Computed values

SiC (P3m1, no. 156), -1.5% biaxial strain in the (0001) plane; GFN1-xTB (tight binding); volume 11 Å³ per atom; vs measured: unstrained SiC (24-layer polytype, R3m): volume 10.37 Å³/atom (diffraction)
GaVS4 (Cmmm), at 12 GPa; DFT (PBEsol); volume 16 Å³ per atom
Zn2LaSbO6 (R-3, no. 148); DFT (PBE); volume 14 Å³ per atom
VWO5 (Amm2); PET-OMat-S (machine-learned potential); volume 13 Å³ per atom